Computed values

hybrid DFT (HSE06) gives SrTi2Ir3 (space group #123) a volume of 17.2 Å³/atom. sX-LDA gives BeGa2SiN4 (space group #121) a computed energy gap of 4.42 eV. DFT (r2SCAN) gives MgTiO3 (space group C2/m) a bulk modulus B0 of 127 GPa. Experimentally, MgTiO3 (R-3) has a bulk modulus of 161 GPa (single crystal, high-pressure single-crystal X-ray diffraction). SevenNet-0 (machine-learned potential) gives ScPd4Au (space group #216) a volume of 17.1 Å³/atom.